| formula | symmetry | system | expt. | functional | remark | result |
|---|---|---|---|---|---|---|
| LiNbNCl | P-6m2 | +2.4% biaxial strain in the (0001) plane | - | DFT-LDA | - | density of states within about 0.2 eV of the Fermi level 0.569 states/eV per atom |
| ordered Cd0.5Hg0.5S0.5Te0.5 | P3m1 | -1.5% biaxial (0001) strain at constant perpendicular cell length | - | TASK | doubtful: the gap is so narrow that the bands may be crossed or inverted | calculated smallest direct gap 0.087 eV |
| Ca2NdIn intermetallic | Fm-3m | - | - | GGA-PBE | - | calculated band gap 0.00 eV |
| tetragonal PbTiO3 | P4mm | - | volume 12.63 Å³/atom (diffraction) | r²SCAN | - | volume 13.1 Å³ per atom |